DFT results

Formula & Symmetry & System & Theory & Remark & Highest optical phonon frequency at Γ [cm⁻¹] & experimental value \\
\hline
Sc₂MgZn & P4/mmm, No. 123 & - & PET-MAD-S 1.6 (machine-learned potential) & without LO-TO splitting & 264 & - \\
LaCo₂B₂ & I4/mmm, No. 139 & - & MACE-MPA-0 (machine-learned potential) & without LO-TO splitting & 560 & - \\
tetragonal PbTiO₃ & - & +2% biaxial strain in the (100) plane & PBEsol & without LO-TO splitting & 703 & unstrained PbTiO3 (tetragonal perovskite, P4mm): highest zone-centre phonon 626.8 cm⁻¹ (ceramic, 300 K, unpolarised Raman) \\
ScAl4As5 & I-4 & - & MACE-MPA-0 (machine-learned potential) & without LO-TO splitting & 310 & - \\
gamma-Ge₃N₄ & Fd-3m, No. 227 & -2% uniaxial strain along [001] & HSE06 & without LO-TO splitting & 887 & unstrained Ge3N4 (Fd-3m): highest zone-centre phonon 854 cm⁻¹ (polycrystal, Raman) \\
CaMnSi₂O₆ & R-3, No. 148 & -3% uniaxial strain along [11-20] & SevenNet-l3i5 (machine-learned potential) & without LO-TO splitting & 1066 & - \\
Sc₂RuNi & P4/mmm, No. 123 & - & SevenNet-0 (machine-learned potential) & without LO-TO splitting & 251 & - \\
BaAs₃ & C2/m, No. 12 & - & PBEsol & without LO-TO splitting & 242 & - \\
Mg₂ZnN₂ & I4/mmm, No. 139 & - & PET-OMat-S (machine-learned potential) & without LO-TO splitting & 692 & - \\
W₄ZnGeC₂ & P-6m2, No. 187 & - & PET-OMAD-S (machine-learned potential) & without LO-TO splitting & 654 & - \\
HfNb₃Si₂C₆ & P3m1, No. 156 & on the lattice of HfTi3Si2C6 & r2SCAN & without LO-TO splitting & 773 & - \\
stannite Cu2CdSnSe4 & I-42m & +4.5% uniaxial strain along [001], other dimensions held & PBEsol & without LO-TO splitting & 209 & - \\
ZrPtNi4 & F-43m & - & MACE-MPA-0 (machine-learned potential) & without LO-TO splitting & 320 & - \\
Li₃TaO₄ & I-42m, No. 121 & on the lattice of Li3VO4 & PET-OMat-S (machine-learned potential) & without LO-TO splitting & 830 & - \\
MoMn2Al & Fm-3m & -4.5% biaxial strain in the (001) plane, other dimensions held & r2SCAN & doubtful; without LO-TO splitting & 362 & - \\
TaIr2Cu & I4/mmm & - & HSE06 & without LO-TO splitting & 211 & - \\
GeCl₃ & R-3, No. 148 & on the lattice of SiCl3 & HSE06+D3 & without LO-TO splitting & 436 & - \\
MgCdHgTe3 & Cm & - & PET-OMAD-S (machine-learned potential) & without LO-TO splitting & 242 & - \\
Rb₄HClBr₂ & P2/m, No. 10 & - & CHGNet 0.3.0+D3(BJ) (machine-learned potential) & without LO-TO splitting & 542 & - \\
zincblende BN & - & -1% uniaxial strain along [111] & PBEsol & without LO-TO splitting & 1077 & unstrained BN (zinc blende (cubic), F-43m): highest zone-centre phonon 1056 cm⁻¹ (Raman scattering) \\
AlSnTe₃ & P-31m, No. 162 & +2% biaxial strain in the (0001) plane & LDA & without LO-TO splitting & 266 & - \\
In₂AlGaAs₂Sb₂ & Pm, No. 6 & - & PET-OMat-S (machine-learned potential) & without LO-TO splitting & 313 & - \\
Ca₂AuP & Fm-3m, No. 225 & - & r2SCAN & without LO-TO splitting & 198 & - \\
Lu₂O₃ & R-3, No. 148 & - & PBEsol & without LO-TO splitting & 620 & Lu2O3 (Ia-3): highest zone-centre phonon 612 cm⁻¹ (Raman) \\
CaPtMnSi₂ & I-4m2, No. 119 & - & MACE-MPA-0 (machine-learned potential) & without LO-TO splitting & 310 & - \\
SrAl₂S₄ & I422, No. 97 & +0.8% biaxial strain in the (110) plane & r2SCAN & without LO-TO splitting & 512 & - \\
CsOsF₆ & R-3m, No. 166 & - & LDA & without LO-TO splitting & 684 & - \\
MgHg3Se2Te2 & Cmm2 & - & PBEsol & without LO-TO splitting & 280 & - \\
BiSbSTe₂ & Cm, No. 8 & +2% uniaxial strain along [010], other dimensions held & rVV10 & without LO-TO splitting & 196 & - \\
ZnHfO₃ & R-3, No. 148 & - & SevenNet-l3i5 (machine-learned potential) & without LO-TO splitting & 634 & - \\
InAlO₃ & R3m, No. 160 & +1% uniaxial strain along [11-20] & PBEsol & without LO-TO splitting & 647 & - \\
In2Al3As4Bi & R3m & - & r2SCAN & without LO-TO splitting & 371 & - \\